| crystal | symmetry | case | theory | result | experiment |
|---|---|---|---|---|---|
| MnMo2O4 | Fd-3m | - | r2SCAN+U | volume 12.5 Å³/atom | - |
| PaNi₃ intermetallic | P6₃/mmc | - | r²SCAN | spin polarisation of the current, negative for the minority spin 0.00 %; lowest plasma frequency of any direction 2.48 eV; highest plasma frequency of any direction 4.06 eV; resistivity times mean free path 16.8 10⁻¹⁶ Ω m²; resistivity times mean free path, along the best axis 13.3 10⁻¹⁶ Ω m²; resistivity times mean free path, along the worst axis 34.8 10⁻¹⁶ Ω m² | - |
| scandium aluminum carbide (ScAl₂C₂) | P-3m1 | spin-orbit: if heavy | anisotropic Eliashberg theory in r2SCAN | superconducting temperature by anisotropic Eliashberg theory in r2SCAN, with any correction for spin-orbit coupling 0.3 K | - |
| thallium(I) sulfide (Tl₂S) | P-3m1 | - | HSE06+D3 | volume 29.0 Å³/atom | volume = 28.71 Å³/atom (diffraction) |
| zinc nickel manganese oxide (ZnNiMn₂O₆) | R3 | double counting: following, bands: r2scan, kelvin: 600, wavelength: 633 | r2SCAN+DMFT at 600 K with no U on the anions | gap of the paramagnet in DMFT's optics 1.9 eV; reflectance at 633 nm by DMFT 23 %; absorption coefficient at 633 nm by DMFT 3.4 per μm; photon energy at which an insulator's absorption reaches 5 per μm by DMFT 2.1 eV; solar absorptance of a 200 nm film by DMFT 34 % | - |
| cesium gallium antimonide (Cs₆GaSb₃) | P6₃/mmc | - | r²SCAN | field gradient Vzz at Ga 13.37 10²¹ V/m²; asymmetry η of the gradient at Ga 0.00; quadrupole resonance frequency of ⁶⁹Ga 27.64 MHz; quadrupole coupling of ⁶⁹Ga 55.28 MHz | - |
| Zr5Mo | C2/m | (20-1) surface | r²SCAN | work function 3.35 eV | - |
| lithium aluminum carbide (LiAlC) | Pnma | - | r²SCAN | energy of formation -0.23 eV/atom | - |